{"compound": "Ir2CoAl3", "space_group": "P-3m1", "method": "SevenNet-l3i5 (machine-learned potential)", "lowest optical phonon at the zone centre (negative if imaginary) [cm⁻¹]": 115.9}
{"compound": "K2CdO2", "space_group": "I4/mmm", "method": "r2SCAN meta-GGA", "volume [Å³ per atom]": 21.3, "observed": "K2CdO2 (Pbcn): volume = 19.20 Å³/atom (diffraction)"}